DFT results

Compound  Symmetry  Case  Theory  Remark  Result  experiment
In₂Al₂NSb₃  R3m  -  DFT-r2SCAN  -  lowest ω_opt(Γ) (< 0 if imaginary) -191.6 cm⁻¹  -
KLa₂NbO₆  C2/m  +3% biaxial strain parallel to (010)  PET-OMat-S (machine-learned potential)  without LO-TO splitting  ω_max(Γ) 746 cm⁻¹  -
Na2Al2PoTe3  Fmm2  -  DFT-PBEsol  -  CBM effective mass 0.27 m0  -
L12 Pd₃Cu  -  -  PBEsol+SOC  -  lowest ω_opt(Γ) (< 0 if imaginary) 154.1 cm⁻¹  -
PdIn  P6₃/mmc  -  DFT-PBEsol  -  lowest ω_opt(Γ) (< 0 if imaginary) 126.2 cm⁻¹  -
LuSc₃N₄  P6̄m2  -  DFT-r2SCAN  -  formation enthalpy -2.05 eV atom⁻¹  -
Li₃Cl₂At  Imm2  -  AM05  doubtful  harmonic average of the effective mass of holes over crystal directions 0.813 m0  -
AlMoSiN  P6₃mc  -  DFT-PBEsol  -  bulk modulus B 192 GPa  -
CuCd₂GaSe₄  I4̄  -2.4% biaxial strain parallel to (110)  DFT-PBEsol  -  cell volume per atom 23.9 Å³/atom  -
MgLa₂HfO₆  R3̄  -  DFT-HSE06  -  calculated direct gap Eg,dir 6.371 eV  -
YFBr2  P63/mmc  -  vdW-DF3-opt1  -  cell volume per atom 23.3 Å³/atom  -
ScCd₃AlO₆  R3m  -  DFT-HSE06  -  calculated band-gap energy 2.19 eV  -
ordered Sn₀.₂₅Ge₀.₇₅S  P3m1  -  r²SCAN+rVV10  doubtful: it relaxed to a cell whose proportions differ from the given one's by over 8%; without LO-TO splitting  ω_max(Γ) 357 cm⁻¹  -
FeCo₂Ge  P4/mmm  -  DFT (LDA)  doubtful: it includes the strain energy of another functional's geometry  E_mix (ref. Fe₃Ge and Co₃Ge, both Pm3̄m) -36.15 meV per atom  -
Zn3TeS2  I212121  -  HISS  -  calculated direct gap Eg,dir 2.469 eV  -
ScAlPAs  Cm  -  HISS+SOC  -  calculated direct gap Eg,dir 2.518 eV  -
LaMg₂Zn₂  I4/mmm  -  PET-MAD-S 1.6 (machine-learned potential)  doubtful: the cell is unstable against strain in DFT  bulk modulus B 55 GPa  -
KBaHgBi  F-43m  -  PET-MAD-S 1.6 (machine-learned potential)  -  cell volume per atom 37.7 Å³/atom  -
N  Immm  at 3 GPa  DFT (LDA)  -  calculated direct gap Eg,dir 6.564 eV  N2 (Pa-3): optical gap = 8.5 eV (film, 6 K, VUV absorption)
PtNi₂Cu₃  P6̄m2  -  MACE-MPA-0 (machine-learned potential)  -  VRH shear modulus G 60.24 GPa; E_Hill 160.6 GPa; C11 275.9 GPa; C12 146.8 GPa; C13 87.09 GPa; C33 256.4 GPa  -
ordered ZnS₀.₂₅Se₀.₇₅  P4̄3m  -  DFT-PBEsol  -  lowest ω_opt(Γ) (< 0 if imaginary) 67.02 cm⁻¹; lattice thermal conductivity (κxx + κyy + κzz)/3 at 300 K 16.85 W/m·K; mean κ_lat of the monoisotopic crystal at T = 300 K 17.51 W/m·K  -
Li₃NbSe₃Te  R3m  -  HISS  -  calculated band-gap energy 3.08 eV  -
ordered In₀.₅Al₀.₅Se  C2/c  -  DFT (LDA)  doubtful: it includes the strain energy of another functional's geometry  formation enthalpy -0.64 eV atom⁻¹  -
BaPb₃O₄  I4mm  uniaxial strain ∥ [100]: +1.5%, transverse dimensions constant  r²SCAN+rVV10  -  E_strained − E_unstrained 1.831 meV per atom; uniaxial normal stress (compression negative) 1.943 GPa  -
KTlI₂  R3m  +4.5% [112̄0] uniaxial strain  PET-OMat-S (machine-learned potential)  -  cell volume per atom 46.9 Å³/atom  -
LiAgGa₂Se₃Te  P1  -  DFT-r2SCAN  -  ε(0) 9.6  -
BaSiF6  R-3m  -  DFT-r2SCAN  -  cell volume per atom 13.1 Å³/atom  volume = 13.08 Å³/atom (diffraction)
Mg₃PCl₃  Pm  -  PBEsol+D3(BJ)  -  calculated direct gap Eg,dir 1.882 eV  -
BaIrGe₂  R3̄m  -  DFT-HSE06  -  lowest ω_opt(Γ) (< 0 if imaginary) -58.08 cm⁻¹  -
ordered Mg₀.₇₅Hg₀.₂₅S  P4̄3m  +2% biaxial strain parallel to (110)  EV93  -  ⟨ε∞⟩ 4.497; mean long-wavelength refractive index 2.121  -
NdIrSi₃  I4mm  in the unit cell of NdCoSi₃  DFT-PBEsol  -  nearest-neighbor distance averaged over all atoms 2.430 Å; average distance from the Ir site to its 5 nearest neighbors 2.301 Å  -
HfZn₂Ge  P4/mmm  -  PET-MAD-S 1.6 (machine-learned potential)  -  VRH shear modulus G 59.76 GPa; E_Hill 151.7 GPa; C11 211.8 GPa; C12 80.00 GPa; C13 69.96 GPa; C33 143.2 GPa  -